{"formula": "ZrTiO4", "sg": "I-4m2", "xc": "r2SCAN with independent particles and G0W0's gap, at long wavelengths", "independent-particle birefringence Δn in the long-wavelength limit": 0.071, "static refractive index in the independent-particle approximation": 2.11, "expt.": "ZrTiO4 (Pbcn): refractive index = 2.2 (film, at 500 nm)"}
{"formula": "LuWSe2Br3", "sg": "No. 143", "xc": "r2SCAN+rVV10 with independent particles and HSE06's gap, at long wavelengths", "independent-particle birefringence Δn in the long-wavelength limit": 0.373, "static refractive index in the independent-particle approximation": 2.51}
{"formula": "corundum-type Ga2O3", "xc": "r2SCAN with independent particles and HSE06's gap, at long wavelengths", "independent-particle birefringence Δn in the long-wavelength limit": 0.027, "static refractive index in the independent-particle approximation": 1.92, "expt.": "Ga2O3 (R-3c): refractive index = 2.01 (film, 269 nm, at 633 nm, spectroscopic ellipsometry)"}
{"formula": "RbIBr2", "sg": "No. 62", "xc": "r2SCAN+rVV10 with independent particles and HSE06's gap, at long wavelengths", "independent-particle birefringence Δn in the long-wavelength limit": 0.692, "static refractive index in the independent-particle approximation": 2.12}
{"formula": "Ca2IrH5", "sg": "I4mm", "xc": "r2SCAN with independent particles and r2SCAN's gap, at long wavelengths", "independent-particle birefringence Δn in the long-wavelength limit": 0.453, "static refractive index in the independent-particle approximation": 2.51}
{"formula": "Ba3CaMoO7", "sg": "No. 10", "xc": "r2SCAN with independent particles and HSE06's gap, at long wavelengths", "independent-particle birefringence Δn in the long-wavelength limit": 0.022, "static refractive index in the independent-particle approximation": 2.10}
{"formula": "Sn2OF2", "sg": "No. 12", "xc": "r2SCAN with independent particles and HSE06's gap, at long wavelengths", "independent-particle birefringence Δn in the long-wavelength limit": 0.158, "static refractive index in the independent-particle approximation": 2.04}
{"formula": "Zn4Ga4Mo3O16", "sg": "No. 186", "xc": "r2SCAN with independent particles and HSE06's gap, at long wavelengths", "independent-particle birefringence Δn in the long-wavelength limit": 0.260, "static refractive index in the independent-particle approximation": 2.28}
{"formula": "AgMoO2(AsO4)", "sg": "No. 33", "xc": "r2SCAN with independent particles and HSE06's gap, at long wavelengths", "independent-particle birefringence Δn in the long-wavelength limit": 0.197, "static refractive index in the independent-particle approximation": 2.08}
{"formula": "SrHgTi2O6", "sg": "No. 137", "xc": "r2SCAN with independent particles and HSE06's gap, at long wavelengths", "independent-particle birefringence Δn in the long-wavelength limit": 0.053, "static refractive index in the independent-particle approximation": 2.42}
{"formula": "Ca4AsCl5", "sg": "No. 166", "xc": "r2SCAN with independent particles and HSE06's gap, at long wavelengths", "independent-particle birefringence Δn in the long-wavelength limit": 0.012, "static refractive index in the independent-particle approximation": 1.91}
{"formula": "MgIn2Se4", "sg": "No. 166", "xc": "r2SCAN+rVV10 with independent particles and HSE06's gap, at long wavelengths", "independent-particle birefringence Δn in the long-wavelength limit": 0.219, "static refractive index in the independent-particle approximation": 2.54}
{"formula": "Hg3SnF6", "sg": "No. 148", "xc": "r2SCAN+rVV10 with independent particles and HSE06's gap, at long wavelengths", "independent-particle birefringence Δn in the long-wavelength limit": 0.688, "static refractive index in the independent-particle approximation": 2.08}
{"formula": "CsBrCl4", "sg": "No. 12", "xc": "r2SCAN+rVV10 with independent particles and HSE06's gap, at long wavelengths", "independent-particle birefringence Δn in the long-wavelength limit": 0.643, "static refractive index in the independent-particle approximation": 1.94}
{"formula": "SrAl2Te4", "sg": "No. 97", "xc": "r2SCAN+rVV10 with independent particles and HSE06's gap, at long wavelengths", "independent-particle birefringence Δn in the long-wavelength limit": 0.198, "static refractive index in the independent-particle approximation": 2.60}
{"formula": "Na2AuSb", "sg": "No. 63", "xc": "r2SCAN+rVV10 with independent particles and HSE06's gap, at long wavelengths", "independent-particle birefringence Δn in the long-wavelength limit": 1.684, "static refractive index in the independent-particle approximation": 3.77}
{"formula": "AlGeO3", "sg": "No. 162", "xc": "r2SCAN+rVV10 with independent particles and G0W0's gap, at long wavelengths", "independent-particle birefringence Δn in the long-wavelength limit": 0.027, "static refractive index in the independent-particle approximation": 1.73}
{"formula": "Zn2P2S6", "sg": "C2/m", "xc": "r2SCAN+rVV10 with independent particles and HSE06's gap, at long wavelengths", "independent-particle birefringence Δn in the long-wavelength limit": 0.333, "static refractive index in the independent-particle approximation": 2.49}
{"formula": "K2ZnGeS4", "sg": "P42/nnm", "xc": "r2SCAN+rVV10 with independent particles and HSE06's gap, at long wavelengths", "independent-particle birefringence Δn in the long-wavelength limit": 0.002, "static refractive index in the independent-particle approximation": 2.16}
{"formula": "Li3LaSb2", "sg": "No. 164", "xc": "r2SCAN+rVV10 with independent particles and G0W0's gap, at long wavelengths", "independent-particle birefringence Δn in the long-wavelength limit": 0.048, "static refractive index in the independent-particle approximation": 3.54}
{"formula": "cubic Rb2Te", "xc": "r2SCAN with independent particles and HSE06's gap, at long wavelengths", "independent-particle birefringence Δn in the long-wavelength limit": 0.000, "static refractive index in the independent-particle approximation": 1.86}
{"formula": "Ag2PdCl4", "sg": "No. 123", "xc": "r2SCAN+rVV10 with independent particles and HSE06's gap, at long wavelengths", "independent-particle birefringence Δn in the long-wavelength limit": 0.211, "static refractive index in the independent-particle approximation": 2.08}
{"formula": "AlOCl", "sg": "Pca21", "xc": "r2SCAN+rVV10 with independent particles and G0W0's gap, at long wavelengths", "independent-particle birefringence Δn in the long-wavelength limit": 0.061, "static refractive index in the independent-particle approximation": 1.55}
{"formula": "Cs2Br5Cl", "sg": "No. 11", "xc": "r2SCAN+rVV10 with independent particles and HSE06's gap, at long wavelengths", "independent-particle birefringence Δn in the long-wavelength limit": 0.617, "static refractive index in the independent-particle approximation": 2.00}